Task: estimate the r²SCAN result for InGa5Al2As8 in C2.
Answer: direction-averaged hole mass mh (harmonic mean) 0.156 m_0

Q: What does r2SCAN+rVV10 give for ScGe2BiS5 in R3m (remark: doubtful: the gap is so narrow that the bands may be crossed or inverted)?
A: The theoretical Eg (direct) is 0.534 eV.

Q: What does PBEsol give for Ru9Pt intermetallic in P-6m2 (at 2.5 GPa)?
A: The volume is 13.4 Å³ per atom.

Q: What does DD-r2SCANH give for Cs2NaScCl6 double perovskite (-2% biaxial strain in the (001) plane)?
A: The theoretical Eg (direct) is 7.598 eV.

Task: estimate the PET-OMAD-S (machine-learned potential) result for AlGaN2 (aluminum gallium nitride) in P3m1.
Answer: E_f -1.05 eV per atom

Task: estimate the BEEF-vdW result for NbMoIr2Co4 in Cmmm.
Answer: DOS within ~0.2 eV of EF 0.737 states/eV per atom, DOS spin polarization near EF 12.04 % and maximum site-projected spin moment 0.355 μB

Q: What does r²SCAN give for TiCoB2 (titanium cobalt boride) in P21/c?
A: The average distance from the Co site to its 7 nearest neighbors is 2.236 angstrom.

Q: What does PBEsol give for NiCo4Ge2 (nickel cobalt germanide) in R-3m (+1.5% biaxial strain in the (0001) plane, other dimensions held)?
A: The DOS within ~0.2 eV of EF is 1.046 states/eV per atom, the DOS spin polarization near EF is -34.01 %, the maximum site-projected spin moment is 0.629 μB, the strain energy Es is 7.899 meV atom⁻¹ and the average of the two in-plane principal stresses (tension taken as positive) is 6.958 GPa.

Task: estimate the optPBE-vdW result for AuSnSb (gold tin antimonide) in P4222 (remark: doubtful).
Answer: energy per atom referenced to the F-43m atomic arrangement 20.45 meV atom⁻¹

Q: What does MS-B86bl give for SrO2 in C2/c (+1.5% shear strain between [010] and [001]) (remark: doubtful: the differences between the cells may be largely numerical noise or rounding)?
A: The electron band mass is 1.03 m_0.

Task: estimate the r2SCAN+rVV10 result for CdGeIn2O5 in P3m1.
Answer: theoretical Eg (direct) 1.206 eV

Q: What does r²SCAN give for TiSnPtTe6 (titanium tin platinum telluride) in Cm?
A: The volume is 30.9 Å³ per atom.

Q: What does vdW-DF-C09 give for Ca2Sr2SiGe in P-4m2?
A: The bulk modulus K is 35 GPa.

Task: estimate the r²SCAN result for ilmenite-type CaSnO3 (+2.25% shear strain between [0001] and [1-100]).
Answer: strain energy Es 1.282 meV atom⁻¹ and shear stress σs 1.349 GPa

Task: estimate the SCAN result for ScB3N4 in P-43m (P-43m order).
Answer: volume 7.8 Å³ per atom

Q: What does PET-MAD-S 1.6 (machine-learned potential) give for YCu4Al2 intermetallic in I4/mmm (-2.4% biaxial strain in the (001) plane)?
A: The strain energy Es is 15.64 meV atom⁻¹ and the average of the two in-plane principal stresses (tension taken as positive) is -7.423 GPa.

Q: What does r²SCAN give for Rh7Ag intermetallic in Fm-3m (-1.2% biaxial strain in the (001) plane)?
A: The DOS within ~0.2 eV of EF is 1.434 states/eV per atom, the strain energy Es is 4.533 meV atom⁻¹ and the average of the two in-plane principal stresses (tension taken as positive) is -4.390 GPa.

Q: What does rev-vdW-DF2 give for MnMoSe3Te in Pm?
A: The average distance from the Mn site to its 6 nearest neighbors is 2.490 angstrom.

Q: What does r²SCAN give for CrO in P42/mmc (-1.6% biaxial strain in the (001) plane)?
A: The electron band mass is 0.89 m_0.

Q: What does HSE06+D3(BJ) give for C14N2H6SeS in P1?
A: The volume is 11.4 Å³ per atom.

Task: estimate the PET-OMAD-S (machine-learned potential) result for Ag3TlGa2Se6 in I-4.
Answer: bulk modulus K 54 GPa

Task: estimate the BEEF-vdW result for SiBi4Te7 in P-3m1 (at 4 GPa).
Answer: theoretical Eg (direct) 0.382 eV

Q: What does PET-OMAD-S (machine-learned potential) give for MgHg2ZnTe4 in P3m1?
A: The bulk modulus K is 40 GPa.

Task: estimate the DD-r2SCANH result for ScAl2GaN4 (scandium aluminum gallium nitride) in Cmmm.
Answer: theoretical Eg (direct) 3.829 eV

Q: What does PET-OMAD-S (machine-learned potential) give for Pb3HgS4 in P1 (remark: without LO-TO splitting)?
A: The top zone-centre optical mode is 295 cm-1.

Q: What does HSE06+D3(BJ) give for NbS2 (niobium sulfide) in R-3m?
A: The volume is 18.4 Å³ per atom.

Q: What does PBEsol give for BaCrS2 in P4/nmm (+3% biaxial strain in the (001) plane, other dimensions held)?
A: The nearest-neighbor distance averaged over all atoms is 2.559 angstrom, the minimum first-shell distance around Cr is 2.356 angstrom and the largest Cr–ligand distance in the first coordination shell is 2.452 angstrom.

Task: estimate the PBEsol result for KNaTa2O6 in Amm2 (at 7.5 GPa).
Answer: a 7.848 angstrom, b 5.551 angstrom, unit-cell parameter c 5.551 angstrom, density 7.141 g/cm³, nearest-neighbor distance averaged over all atoms 2.118 angstrom and minimum first-shell distance around O 1.946 angstrom

Task: estimate the PBEsol result for K2H4CoSe2O10 in P-1 (on the lattice of K2H4CoS2O10).
Answer: nearest-neighbor distance averaged over all atoms 1.577 angstrom and average distance from the Se site to its 4 nearest neighbors 1.669 angstrom

Q: What does PBEsol give for Nb8Ni3Pd intermetallic in C2/m?
A: The volume is 15.4 Å³ per atom.

In experiments on HgS (F-43m), the volume is 25.05 Å³/atom (diffraction).
Task: estimate the r²SCAN result for HgS (mercury sulfide) in R3m.
Answer: volume 26.2 Å³ per atom

Task: estimate the MACE-MPA-0 (machine-learned potential) result for VNi4Si5 (vanadium nickel silicide) in P3m1.
Answer: single-crystal elastic constant C44 61.73 GPa, Poisson's ratio νH in the Hill approximation 0.352, vL (polycrystal) 6.485 km/s, isotropic aggregate VS 3.100 km/s and Debye temperature from elastic constants 438.0 K